First-principles data

- Cu5FeO8 [P-1]: r2SCAN+U bulk modulus 108 GPa
- rock-salt HoAs: DFT (r2SCAN) bulk modulus 85 GPa
- two-layer pseudowollastonite (CaSiO<sub>3</sub>) [C2/c, #15]: DFT (r2SCAN) bulk modulus 89 GPa [measured: bulk modulus 76 GPa (single crystal, single-crystal XRD in diamond anvil cell to 13.6 GPa)]
- NaNbO3 [R3c]: DFT (r2SCAN) bulk modulus 119 GPa [measured: NaNbO3 (Pbcm): bulk modulus 157.5 GPa (298 K)]
- Ba<sub>2</sub>HBr<sub>2</sub>F [P4/nmm, #129]: DFT (r2SCAN) bulk modulus 36 GPa
- CuC4H4O4·H2O [Pmn21]: r2SCAN+rVV10 bulk modulus 22 GPa
- SrAuAl6 [P4/mmm]: DFT (r2SCAN) bulk modulus 76 GPa
- AgIn<sub>2</sub>AsTe<sub>2</sub> [I-4m2, #119]: r2SCAN+rVV10 bulk modulus 49 GPa
- calcium scandium oxide (CaSc<sub>4</sub>O<sub>6</sub>) [Cmcm, #63]: DFT (r2SCAN) bulk modulus 162 GPa
- GeSbSe [C2/m, #12]: r2SCAN+rVV10 bulk modulus 25 GPa
- cadmium phosphide (CdP<sub>4</sub>) [P2<sub>1</sub>/c, #14]: DFT (r2SCAN) bulk modulus 64 GPa
- Sm<sub>2</sub>Co<sub>3</sub>Ga<sub>9</sub> intermetallic [Cmcm, #63]: DFT (r2SCAN) bulk modulus 119 GPa